With PBE0, we obtain for Pb5S2Se2Te (I-4m2, #119) (remark: doubtful: the cell's symmetry or starting geometry may have kept it from a lower structure) a calculated Eg of 1.5 eV. Calculations on Co3PtGeSi3 (R3, #146) with RPBE yield an average DOS within approximately ±0.2 eV of the Fermi level of 0.464 states/eV per atom. With MACE-MPA-0 (machine-learned potential), we obtain for Ta3CN2 (P63/mmc, #194) an energy relative to the ordered P-3m1 structure of -19.20 meV per atom. With PBEsol, we obtain for CaMgAsI (Pmm2) (+3% biaxial strain in the (001) plane) an E_strain of 5.168 meV per atom and a mean in-plane stress (negative in compression) of 0.757 GPa. Calculations on Sr3Hf2SnO9 (P-3m1, #164) ((0001) biaxial strain, ε = +0.8%) with PBEsol yield an a of 5.821 Å, a c-axis length of 7.028 Å, a calculated density of 7.105 g/cm^3, a mean NN distance of 2.214 Å, a minimum first-shell distance around Hf of 2.047 Å and a maximum distance from Hf to its first-shell neighbors of 2.052 Å. In the lab, FeAs (MnP type, Pnma) at ambient pressure shows an ordered moment of 0.5 μB (for Fe, double-helical magnetic order). With r2SCAN, we obtain for MnP-type iron monoarsenide (Pnma, #62) (at p = 10 GPa) a largest local spin magnetic moment μ_spin of 1.612 μB. Calculations on Al2TeSe (R3m, #160) with PBE+D3 yield an effective mass of electrons of 0.40 m₀. Calculations on YFeF6 (P42/m, #84) with PBE+U yield an a of 4.913 Å and a c-axis length of 8.321 Å. Calculations on WMoCrN3 (R32, #155) with SCAN yield an average DOS within approximately ±0.4 eV of the Fermi level of 0.461 states/eV per atom, a degree of spin polarisation around EF of 50.29 % and a largest local spin magnetic moment μ_spin of 2.613 μB. With PBEsol, we obtain for Pb10S9Se (C2/m, #12) (remark: doubtful) an effective mass of electrons of 0.14 m₀. Calculations on CdCl2 (cadmium dichloride) (Fm-3m, #225) with TPSS (remark: doubtful: it includes the strain energy of another functional's geometry) yield an E − E(R-3m) of 194.0 meV per atom. With PBEsol, we obtain for NiAgPt2 (P4/mmm, #123) an average DOS within approximately ±0.2 eV of the Fermi level of 1.051 states/eV per atom, an average electron speed at the Fermi level of 3.416 10⁵ m/s, a degree of spin polarisation around EF of -29.52 % and a largest local spin magnetic moment μ_spin of 0.711 μB. Experimentally, PbSb2O6 (P-31m) has a = 5.295, c = 5.372 Å (single crystal, single-crystal X-ray diffraction). With PBEsol, we obtain for rosiaite (lead metaantimonate) an a of 5.334 Å, a c-axis length of 5.366 Å, a calculated density of 6.866 g/cm^3 and a mean NN distance of 2.070 Å. Calculations on Al2CS (R3m) (-3.6% biaxial strain in the (0001) plane, other dimensions held) with PBE (remark: without LO-TO splitting) yield a maximum zone-center phonon frequency (no LO-TO splitting) of 745 cm^-1. When PtAl2 (Fm-3m) is measured, the volume is 17.20 Å³/atom (diffraction). Calculations on fluorite-type PtAl2 (Fm-3m) with PBE yield a V/N of 18 Å³/atom. Calculations on IrPt7 (Cmmm) (-0.5% biaxial strain in the (001) plane) with PBEsol yield a V/N of 15 Å³/atom.